DFT results

[PBE0] GeAl2O4 (Ama2), Cd substituting for Al, 1 in 12 (remark: doubtful): calculated maximum bandgap in the neighbourhood of the Fermi energy = 2.814 eV
[r2SCAN meta-GGA] 15R-ZnS (R3m), Te substituting for S (site 1 of 5), 1 in 15: calculated maximum bandgap in the neighbourhood of the Fermi energy = 2.338 eV, calculated energy separation between the highest filled and lowest empty states = 2.338 eV; vs expt.: undoped ZnS (phase not stated): band gap 3.54 eV (bulk)
[DD-r2SCANH] ordered Sr₀.₇₅Ca₀.₂₅O (Pm-3m, #221): calculated maximum bandgap in the neighbourhood of the Fermi energy = 6.216 eV, calculated energy separation between the highest filled and lowest empty states = 6.216 eV
[HSE06 hybrid DFT] ordered Mg₁.₅Zn₀.₅SnO₄ (Imm2, #44), neutral V_O center (next to 2 Mg, 1 Sn and 1 Zn), supercell size: 28 atoms: calculated maximum bandgap in the neighbourhood of the Fermi energy = 2.244 eV, calculated energy separation between the highest filled and lowest empty states = 2.244 eV
[HSE06 hybrid DFT] ordered Ga₀.₂Al₀.₈P₀.₄Sb₀.₆ (Cm, #8), As_Sb center (next to 2 Al and 2 Ga), on 1 of 9 sublattice sites: calculated maximum bandgap in the neighbourhood of the Fermi energy = 1.329 eV, calculated energy separation between the highest filled and lowest empty states = 1.329 eV
[r2SCANh+SOC] GaAlNP (Cm, #8): calculated maximum bandgap in the neighbourhood of the Fermi energy = 0.925 eV, calculated energy separation between the highest filled and lowest empty states = 0.925 eV
[DD-RSH-CAM] MgCd2Zn3S6 (Cm): calculated maximum bandgap in the neighbourhood of the Fermi energy = 3.619 eV, calculated energy separation between the highest filled and lowest empty states = 3.619 eV
[HSE06+D3] SO3 (P21/c), Sb substituting for S, 12.5% Sb (remark: doubtful): calculated maximum bandgap in the neighbourhood of the Fermi energy = 2.372 eV
[RS-DDH] wolframite-type ScNbO₄: calculated maximum bandgap in the neighbourhood of the Fermi energy = 5.487 eV, calculated energy separation between the highest filled and lowest empty states = 5.487 eV; vs expt.: band gap 4.8 eV (monoclinic wolframite-type, powder, UV-vis diffuse reflectance)
[WC] SrCu₂SiS₄ (I-42m, #121), In_Si center, on 1 of 4 sublattice sites (remark: doubtful: the moment doesn't fit the electron count, so bands are partly filled on this k-mesh): calculated maximum bandgap in the neighbourhood of the Fermi energy = 1.297 eV, calculated energy separation between the highest filled and lowest empty states = 0.000 eV; vs expt.: undoped SrCu2SiS4 (trigonal): band gap 3.4 eV
[HSE06 hybrid DFT] Na₂CdSnO₄ (P2/m, #10), neutral V_O center (next to 1 Cd, 3 Na and 2 Sn), supercell size: 32 atoms: calculated maximum bandgap in the neighbourhood of the Fermi energy = 1.989 eV, calculated energy separation between the highest filled and lowest empty states = 1.989 eV
[SCAN0] Sn₂Ge₅Si₅ (P-4m2, #115), neutral Ge_Si center (next to 4 Sn), supercell size: 48 atoms: calculated maximum bandgap in the neighbourhood of the Fermi energy = 1.521 eV, calculated energy separation between the highest filled and lowest empty states = 1.521 eV
[HLE16] m-ZrO₂, W_Zr center, on 1 of 8 sublattice sites: calculated maximum bandgap in the neighbourhood of the Fermi energy = 1.900 eV, calculated energy separation between the highest filled and lowest empty states = 1.383 eV; vs expt.: undoped ZrO2 (P21/c): band gap 5.5 eV
[M05-2X] AgNCO (Cmcm, #63): calculated maximum bandgap in the neighbourhood of the Fermi energy = 6.170 eV, calculated energy separation between the highest filled and lowest empty states = 6.170 eV; vs expt.: optical gap 4.0 eV (optical)
[HSE12s] MnSe2O5 (C2/c), neutral Mn vacancy, 32-atom cell: calculated maximum bandgap in the neighbourhood of the Fermi energy = 2.816 eV, calculated energy separation between the highest filled and lowest empty states = 2.816 eV, total spin moment per cell = 13 μ_B, largest single-site spin moment (m_max) = 4.472 μ_B
[HSE06 hybrid DFT] LiNbO3-type MgTiO₃, Zn_Mg center, on 1 of 8 sublattice sites: calculated maximum bandgap in the neighbourhood of the Fermi energy = 5.051 eV, calculated energy separation between the highest filled and lowest empty states = 5.051 eV; vs expt.: undoped MgTiO3 (R-3): band gap 3.7 eV (298 K)